Simulation summary

Compound & Space group & Case & expt. & Method & Remark & Highest optical phonon frequency at Γ [cm^-1] \\
\hline
Ru-Cu-Al compound RuCuAl$_{12}$ & Amm2 & at 2.5 GPa & - & PET-OMat-S (machine-learned potential) & without LO-TO splitting & 432 \\
cesium tantalum niobium oxide (Cs$_{2}$TaNbO$_{6}$) & Pmm2 & - & - & SevenNet-l3i5 (machine-learned potential) & without LO-TO splitting & 862 \\
sodium fluoride & Fm-3m & using the AgF cell parameters & unstrained NaF (Fm-3m): highest zone-centre phonon = 250.5 cm⁻¹ & PET-MAD-S 1.6 (machine-learned potential) & without LO-TO splitting & 149 \\
In$_{2}$PAs & P-4m2 & - & - & optB88-vdW & without LO-TO splitting & 279 \\
In$_{4}$PAs$_{2}$Sb & I-42m & - & - & PET-OMAD-S (machine-learned potential) & without LO-TO splitting & 307 \\
BeBrCl & Ima2 & - & - & PBE+D3(BJ) & without LO-TO splitting & 649 \\
Cd2ZnCl6 & - & sheet, +2.4% biaxial strain in its plane & - & WC & without LO-TO splitting & 251 \\
β-LiPb & - & - & - & r2SCAN & without LO-TO splitting & 250 \\
aluminum nitride & Fm-3m & - & AlN (F-43m): highest zone-centre phonon = 646 cm⁻¹ (film, infrared spectroscopic ellipsometry) & PBE & without LO-TO splitting & 442 \\
Mg$_{2}$CdPAs & P3m1 & using the Mg$_{2}$ZnPAs cell parameters & - & PET-OMAD-S (machine-learned potential) & without LO-TO splitting & 340 \\
magnesium aluminum hafnium oxide (MgAl$_{2}$HfO$_{6}$) & P4/mmm & - & - & MACE-MPA-0 (machine-learned potential) & without LO-TO splitting & 841 \\
tantalum tungsten nitride (TaW$_{6}$N$_{7}$) & R-3 & - & - & MACE-MPA-0 (machine-learned potential) & without LO-TO splitting & 657 \\